Calculated properties

Compound & Symmetry & Case & Method & Remark & Result & experiment \\
\hline
triclinic MnC6H2O4N2·2H2O & No. 2 & - & r2SCAN & - & density 2.01 g/cm³; energy above competing phases 154 meV/atom; cohesive energy 5.00 eV/atom & - \\
Y$_{2}$Hf$_{2}$O$_{5}$Se$_{2}$ & I4/mmm & - & r2SCAN with independent particles and HSE06's gap, where absorption reaches 1 per μm & - & photon energy at which absorption reaches 1 per μm 3.11 eV & - \\
sinoite (disilicon dinitride oxide) & - & - & r2SCAN & - & lattice thermal conductivity along a at 300 K by the Boltzmann equation in r2SCAN 76.42 W/(m K); lattice thermal conductivity along b at 300 K by the Boltzmann equation in r2SCAN 97.27 W/(m K); lattice thermal conductivity along c at 300 K by the Boltzmann equation in r2SCAN 99.05 W/(m K); free path beyond which half of the heat is carried at 300 K by the Boltzmann equation in r2SCAN 215.5 nm; mean lattice thermal conductivity with one isotope of each element at 300 K by the Boltzmann equation in r2SCAN 92.39 W/(m K); share of the heat-carrying phonons' scattering that is by four-phonon collisions at 300 K by the Boltzmann equation in r2SCAN 5.6 % & - \\
TmRh6Si4 & P-6m2 & - & r2SCAN & - & energy of formation -1.05 eV per atom & - \\
KInSe2 & I-42d & - & HSE06+D3 & - & calculated least direct gap 2.26 eV; density 4.27 g/cm³; energy above competing phases 71 meV/atom & KInSe2 (C2/c): optical gap = 2.71 eV (at an unstated temperature, from a Tauc plot of absorption, on a film) \\
V2AlN & P63/mmc & - & PBEsol & - & shear modulus 137 GPa; Young's modulus 331 GPa & - \\
PbS & Pnma & - & HSE06+D3 & - & net moment 0.00 μB per atom & - \\
LiGe$_{2}$Te$_{3}$ & Pnma & - & r2SCAN+rVV10 & - & bulk modulus 28 GPa & - \\
CdSiAsP & I2$_{1}$2$_{1}$2$_{1}$ & - & r2SCAN+rVV10 & - & lattice thermal conductivity along a at 300 K by the Boltzmann equation in r2SCAN 9.14 W/(m K); lattice thermal conductivity along b at 300 K by the Boltzmann equation in r2SCAN 8.86 W/(m K); lattice thermal conductivity along c at 300 K by the Boltzmann equation in r2SCAN 8.21 W/(m K); free path beyond which half of the heat is carried at 300 K by the Boltzmann equation in r2SCAN 302.6 nm; mean lattice thermal conductivity with one isotope of each element at 300 K by the Boltzmann equation in r2SCAN 8.89 W/(m K); share of the heat-carrying phonons' scattering that is by four-phonon collisions at 300 K by the Boltzmann equation in r2SCAN 12.0 % & - \\
Al$_{6}$Ge$_{5}$ & R-3c & - & DD-r2SCANH with spin-orbit coupling & - & excess of the least direct gap over the band gap by DD-r2SCANH 0.31 eV & - \\
Li$_{2}$Sn$_{2}$S$_{3}$ & C2/m & - & HSE06 & - & calculated least direct gap 1.05 eV & - \\
Sc2CuS & Cmcm & - & Boltzmann equation in r2SCAN & without scattering by electrons; metallic, and in good metals electrons carry most of the heat; the lattice part leaves out scattering by electrons, so may be too high & ratio of the best direction's lattice thermal conductivity to the worst's at 300 K by the Boltzmann equation in r2SCAN 3.13; lattice thermal conductivity in its worst direction at 300 K by the Boltzmann equation in r2SCAN 3.35 W/(m K); mean lattice thermal conductivity at 300 K by the Boltzmann equation in r2SCAN 7.55 W/(m K) & - \\
Pr$_{2}$BiTe & I4$_{1}$/amd & - & r2SCAN+rVV10 & - & density 7.61 g/cm³; energy above competing phases -5 meV/atom; states at Fermi level 0.43 per eV per atom & - \\
Pd3AgBi & P21/m & - & r2SCAN+rVV10 & - & energy of formation -0.19 eV per atom & - \\
alpha-cuprous aluminum chloride & - & - & DD-r2SCANH with spin-orbit coupling & - & calculated band gap 6.36 eV & optical gap = 4.39 eV (powder, diffuse reflectance) \\
Cd$_{3}$Ti$_{2}$O$_{7}$ & Cmc2$_{1}$ & start: r²SCAN & GW (G0W0@r2SCAN) & - & calculated band gap 3.63 eV & - \\
CoNiGa$_{2}$(110) surface & P4/mmm & - & r2SCAN & - & work function 4.84 eV & - \\
Hf$_{6}$CO$_{2}$ & P-31m & - & Eliashberg theory (on r2SCAN's linear response, with PBEsol's spin-orbit correction) & - & Sommerfeld coefficient γ in r2SCAN, with any correction for spin-orbit coupling 28.88 mJ/(mol K²); superconducting temperature by anisotropic Eliashberg theory in r2SCAN, with any correction for spin-orbit coupling 7.2 K; electron-phonon coupling λ 0.80; superconducting temperature by isotropic Eliashberg theory in r2SCAN, with any correction for spin-orbit coupling 6.7 K; spread of the superconducting gap over the Fermi surface in r2SCAN, with any correction for spin-orbit coupling 31 %; London penetration depth without defects in r2SCAN, with any correction for spin-orbit coupling 100 nm & - \\
Hf$_{2}$CuGe$_{4}$ & Cmcm & - & phonons alone in r2SCAN, at 300 K & - & mean free path of electrons at 300 K 9.1 nm & - \\
tetragonal Cu2MgSiTe4 & I-42m, No. 121 & - & strained cells' stresses (r2SCAN) & - & longitudinal modulus, as AMSET was given it 83 GPa & - \\
Na$_{6}$HgBi$_{5}$ & Cmmm & - & r2SCAN & - & net moment 0.00 μB per atom & - \\
Hf2NbIn & Cmcm & - & r2SCAN+rVV10 & - & ratio of the second-greatest to the greatest of the three principal plasma energies 0.95; share of sunlight that a flat surface absorbs 44 %; transmittance of daylight through a film 10 nm thick 25 %; plasmonic quality −ε1/ε2 at 633 nm 0.00; reflectance at 633 nm 51 %; contrast of the reflectance between polarisations at 633 nm 3 points & - \\
La2Zr3Si4 & P21/c & (20-1) surface & r2SCAN & - & surface energy 1.42 J/m² & - \\
Zn$_{3}$SbI$_{2}$Cl & Pm & - & HSE06 with spin-orbit coupling where it matters, averaged at 300 K & - & mean hole mass in HSE06 0.33 mₑ & - \\